DFT results

Formula & Symmetry & Case & Method & Remark & Result & lab value \\
\hline
rock-salt ferrous oxide & - & - & DFT-LDA & - & electronic density of states near the Fermi level (within about 0.2 eV) 0.826 states/eV per atom; mean carrier speed at the Fermi energy 2.818 10⁵ m/s; spin polarization near E$_F$ -60.29 %; largest local magnetic moment (spin contribution) 3.516 Bohr magnetons & ordered moment 4.03 μB (for Fe, for the composition Fe₀.₉₉O, at 8 K, by neutron diffraction, on a powder) \\
MnFe2Ni9 & Cmmm & +3% biaxial strain in the (100) plane & DFT (PBEsol) & - & electronic density of states near the Fermi level (within about 0.4 eV) 0.856 states/eV per atom; spin polarization near E$_F$ -38.25 %; largest local magnetic moment (spin contribution) 3.317 Bohr magnetons; energy relative to the unstrained structure 24.18 meV per atom; mean in-plane stress σ$_∥$ (positive = tensile) 11.64 GPa & - \\
SnMo2VS8 & P-6m2 & - & PBE+D3(BJ) & - & mean atomic volume 18.2 Å^3/atom & - \\
tetramanganese nitride (Mn$_4$N) & Pm$\bar{3}$m & (111) biaxial strain, ε = +1.2% & PET-OMat-S (machine-learned potential) & - & energy relative to the unstrained structure 2.930 meV per atom; mean in-plane stress σ$_∥$ (positive = tensile) 3.602 GPa & - \\
zinc-blende boron phosphide & F$\bar{4}$3m & - & r2SCAN meta-GGA & doubtful & calculated minimum direct band gap 3.646 eV & BP (F-43m): smallest direct gap 4.25 eV (film, photo- and electroreflectance) \\
K3Cl2Br & P-6m2 & on the lattice of Rb3Cl2Br & DFT (PBE) & - & calculated bandgap 3.98 eV & - \\
Ba3CoTa2O9 & P-3m1 & - & r2SCAN meta-GGA & - & E$_{form}$ -3.06 eV per atom & - \\
δ′-LiAl$_3$ & - & - & r2SCAN meta-GGA & - & softest optical mode frequency at q = 0 (negative if unstable) 224.2 cm^-1 & - \\
Sn3SeTe2 & P-3m1 & at 4 GPa & DFT (PBE) & - & softest optical mode frequency at q = 0 (negative if unstable) 37.72 cm^-1 & - \\
HfWN$_2$ & P$\bar{6}$m2 & - & PET-OMat-S (machine-learned potential) & - & K$_0$ 307 GPa & - \\
Mo3Pt & Pm-3m & - & DFT (PBEsol) & - & mean atomic volume 15.1 Å^3/atom & Mo3Pt (Pm-3n): volume 15.50 Å³/atom (diffraction) \\
HgZn$_7$SeTe$_7$ & Pm & uniaxial strain ∥ [001]: -2% & r2SCAN meta-GGA & - & maximum first-shell bond length around tellurium 2.772 angstrom; avg. transverse strain ε$_T$ 0.483 % & - \\